Simulation summary

Calculations on monoclinic HfZr2Ti2N5 [C2/m] (+2% biaxial (001) strain at constant perpendicular cell length) with PBE yield a density of states within about 0.2 eV of the Fermi level of 0.426 states/eV per atom, an energy relative to the unstrained cell of 15.91 meV/atom and a mean in-plane stress, positive in tension of 11.08 GPa.
With rev-vdW-DF2, we obtain for W2MoReS8 [P-6m2] (at 0.5 GPa) a volume of 18 Å³ per atom.
With rSCAN, we obtain for cubic Mn3GaN (manganese gallium nitride) [Pm-3m] a net magnetic moment of 2.1 μB per atom.
Calculations on trigonal In3GaSe4 [P3m1] (+1% (0001) biaxial strain) with rev-vdW-DF2 yield a lattice constant a of 4.023 Å, a lattice constant c of 16.62 Å, a density of 5.203 g/cm³, a mean distance to the nearest neighbour of 2.636 Å, a shortest distance from In to its first shell of neighbours of 2.640 Å and a longest distance from In to its first shell of neighbours of 2.804 Å.
Calculations on a sheet of Fe2SbCl with PBEsol yield a mean distance to the nearest neighbour of 2.453 Å, a height between the outermost atoms of 3.669 Å, a lattice constant a of 3.413 Å and a mean distance from the Sb site to its 4 nearest neighbours of 2.616 Å.
Calculations on orthorhombic EuEr2S4 [Pnma] with PBE+U yield a formation energy of -2.4 eV per atom.
Calculations on a sheet of WSSe with HSE06 yield a computed band gap of 2.2 eV.
Measurements on In0.5Ga0.5N (alloy, wurtzite, P63mc) find a band gap of 1.75 eV (film, 295 K, optical absorption). Calculations on rhombohedral InGaN2 [R3m] with GW (G₀W₀@PBE) yield a computed smallest direct gap of 0.805 eV.
Calculations on rhombohedral Si2C3 [R3m] with LDA yield a volume of 9 Å³ per atom.
With PET-OMat-S (machine-learned potential), we obtain for tetragonal PdAg3 [I4/mmm] (+3% uniaxial deformation along [001]) an energy relative to the unstrained cell of 2.081 meV/atom and a uniaxial stress, positive in tension of 1.397 GPa.
With SevenNet-l3i5 (machine-learned potential), we obtain for tetragonal Ba2TiTaO6 [P4/mmm] an elastic constant C44 of 85.71 GPa.
Calculations on trigonal In2Al4PAs5 [P3m1] (strained +1.8% in shear between [1-100] and [11-20]) with rSCAN yield a computed band gap of 0.0 eV.